* BiMn2O5 (Pbam): HSE06+D3 static ε_r 25.2
* monoclinic NiWO₄: r2SCAN+rVV10, with HSE06's ε∞ static ε_r 14.7 [expt.: static permittivity 17.4 (298 K, epsilon11 component, 5-500 kHz)]
* rock-salt LaSb (Fm-3m): revPBE cell volume per atom 35.8 Å3/atom [expt.: volume 33.93 Å³/atom (diffraction)]
* tetragonal Cu1 Fe1 Se2 (P4̄2m, tetragonal): MS2 (remark: in its own antiferromagnetic order) magnetic moment per atom 0.00 μB per atom
* LiTi₂O₄ spinel: r2SCAN+U magnetic moment per atom 0.07 μB per atom
* hexagonal Al1 Ni1 Y1 (P6̄2m, hexagonal): PBEsol formation energy per atom -0.61 eV/atom
* trigonal Cs2 F6 Hf1 (P3̄m1, trigonal): PET-OMat, harmonic, on a structure that the potential relaxed and DFT didn't (remark: without LO-TO splitting) highest optical phonon frequency at Γ 562 1/cm
* monoclinic B1 Li1 O3 Sr1 (P2₁/c, monoclinic): SCAN cell volume per atom 11.6 Å3/atom [expt.: volume 11.64 Å³/atom (diffraction)]
* KYbSiS4 (P21): rev-vdW-DF2 formation energy per atom -1.32 eV/atom
* FeGa3 (P42/mnm): optB88-vdW calculated direct band gap 0.73 eV
* V₂CAs MAX phase: PBEsol cell volume per atom 11.5 Å3/atom
* C15 ZrCo2 (Fd-3m): PBE+D3 lattice parameter a 6.822 Å [expt.: a = 6.951 Å (MgCu2 type (C15))]
* tetragonal B4 Y1 (P4/mbm, tetragonal): HSE06+D3 formation energy per atom -0.70 eV/atom [expt.: formation enthalpy -261.7 kJ/mol (UB4 type, 298 K, reaction calorimetry with Pt)]
* perovskite KZnF3 (Pm-3m): r2SCAN+D4 C33 148 GPa, C44 37.1 GPa, C66 37.1 GPa [expt.: C44 38.1 GPa]
* Na3WO4Cl (P4/nmm): PBEsol formation energy per atom -2.10 eV/atom
* tephroite (Mn₂SiO₄): SCAN (remark: in its own antiferromagnetic order) magnetic moment per atom 0.00 μB per atom
* rocksalt CsF (Fm3̄m, cubic): PBE (remark: of the electrons alone, at long wavelengths) optical refractive index 1.51, birefringence Δn 0.000 [expt.: refractive index 1.48 (at 390 nm)]
* trigonal Cs1 O12 Se2 Ta3 (P3̄m1, trigonal): HSEsol lattice parameter a 5.509 Å, lattice parameter c 10.625 Å [expt.: a = 5.515, c = 10.571 Å (293 K, diffraction)]
* trigonal S1 Se1 Zr1 (P3m1, trigonal): vdW-DF2 lattice parameter a 3.846 Å, lattice parameter c 6.253 Å
* MAX-phase Ti₂GeC: LDA longitudinal sound speed 7.59 km/s, transverse speed of sound 4.52 km/s, Debye characteristic temperature 638 K [expt.: Debye temperature 625 K (211 MAX phase, calorimetric)]
* zinc-blende BP (F-43m): RPBE static ε_r 9.2 [expt.: static permittivity 11]
* C15 LuIr₂: PBE formation energy per atom -0.79 eV/atom
* Na2Ti2As2O (I4/mmm): HSEsol m_spin(Ti) 0.52 μ_B
* gamma′-Ni₃Al: MS2 cell volume per atom 10.9 Å3/atom
* hambergite (Be₂(BO₃)(OH)), on the r2SCAN+D4 structure: r2SCAN (remark: of the electrons alone, at long wavelengths) optical refractive index 1.60, birefringence Δn 0.0742 [expt.: refractive index 1.59 (hambergite, at 589 nm, mean refractive index), size of the birefringence 0.072 (hambergite, single crystal, at 589 nm)]
* fluorite ThO₂, on the r2SCAN structure: DD-r2SCANH with spin-orbit coupling calculated band gap 6.90 eV [expt.: band gap 5.4 eV (fluorite (cubic), single crystal, spectroscopic ellipsometry)]
* fluorite CaF₂: SCAN C33 176 GPa, C44 35.8 GPa, C66 35.8 GPa [expt.: C44 34.7 GPa (cubic, single crystal, 298 K), C66 33.8 GPa (fluorite, single crystal)]
* MnWO4 (P2/c): r2SCAN+rVV10 m_spin(Mn) 4.05 μ_B [expt.: ordered moment 4.5 μB (wolframite, monoclinic P2/c, for Mn, 9 K, neutron diffraction)]
* cotunnite-type PbBr₂ (Pnma, orthorhombic): HSE06 calculated direct band gap 4.14 eV [expt.: optical gap 3.97 eV (8 K, polarized reflectance)]
* rhombohedral Cl3 Sc1 (R3̄, rhombohedral), on the r2SCAN+rVV10 structure: RPA formation energy per atom -2.39 eV/atom [expt.: formation enthalpy -925 kJ/mol (298 K)]
* tetragonal PbWO₄: AM05 calculated direct band gap 3.40 eV [expt.: optical gap 4.2 eV (room-temperature reflectance maximum)]
* CsBi4Te6 (C2/m): LDA calculated band gap 0.26 eV [expt.: band gap 0.08 eV (approximate)]